trigonal CaAl2SiSn (space group P3m1, no. 156)
functional: DFT-r2SCAN
crystallographic density D_x: 3.396 g/cm^3
average nearest-neighbor distance: 2.686 angstrom
a-axis length: 4.294 angstrom
c-axis length: 7.376 angstrom
⟨d⟩ from the Ca site to its 6 NNs: 3.135 angstrom

tetragonal YTi2AlC (space group P4/mmm, no. 123)
functional: DFT-PBEsol
V/N: 16.8 Å3/atom

monoclinic VWGe2Si2 (space group C2/m, no. 12)
functional: HISS
V/N: 13.5 Å3/atom

trigonal KYS2 (space group P-3m1, no. 164)
functional: HSE06+BSE
50th-percentile optical transition energy: 6.006 eV

monoclinic Cs4SiCN4 (space group C2/m, no. 12)
functional: r²SCAN+SOC
remark: doubtful: it includes the strain energy of another functional's geometry
enthalpy of formation: -0.38 eV per atom

Nb2Ni (space group I4/mcm), +0.8% biaxial strain in the (100) plane
functional: MACE-MPA-0 (machine-learned potential)
E_strain: 1.229 meV/atom
mean in-plane stress σ_∥ (positive = tensile): 1.514 GPa

MnP-type NiSi (space group Pnma), +2.25% uniaxial strain along [010]
functional: HISS
V/N: 11.7 Å3/atom
observed: unstrained NiSi (Pnma): volume 12.09 Å³/atom (diffraction)

tetragonal Zr2TaIn (space group P4/mmm, no. 123)
functional: DFT-HSE06
elastic constant C13: 93.59 GPa
elastic constant C33: 136.8 GPa
elastic constant C44: 79.93 GPa
Poisson's ratio ν_H in the Hill approximation: 0.333
longitudinal wave velocity of the polycrystalline aggregate: 4.323 km/s
v_t (polycrystal): 2.162 km/s